| compound | symmetry | expt. | method | average volume per atom [A^3/atom] |
|---|---|---|---|---|
| trigonal LiCdBS₃ | P3₁, #144 | - | r²SCAN | 20.2 |
| tetragonal LiCo₂P₂ | I4/mmm, #139 | - | GGA-PBEsol | 12.1 |
| monoclinic TlSnF₃ | Cc, #9 | - | r2SCAN+rVV10 | 18.9 |
| monoclinic LiWO₂N | Cc, #9 | - | r2SCAN+rVV10 | 10.4 |
| trigonal Bi₄SnTe₇ | P3̄m1, #164 | - | rev-vdW-DF2 | 34.4 |
| As8O11 | P1 | - | r²SCAN | 16.9 |
| tetragonal SrCdGeO₄ | I4̄, #82 | - | HSE | 15.6 |
| tetragonal BeCdSiP₄ | I4̄, #82 | - | r2SCAN+rVV10 | 18.5 |
| monoclinic Sc₂Se₃ | C2/m, #12 | - | r²SCAN | 24.2 |
| orthorhombic YNiSi₂ | Cmcm, #63 | - | r²SCAN | 16.1 |
| tetragonal Na₂SrSnS₄ | I4̄2m, #121 | Na2SrSnS4 (R3c): volume 24.32 Å³/atom (296 K, diffraction) | r2SCAN+rVV10 | 24.9 |
| rhombohedral Bi₂CdHfO₆ | R3, #146 | - | HSE | 18.3 |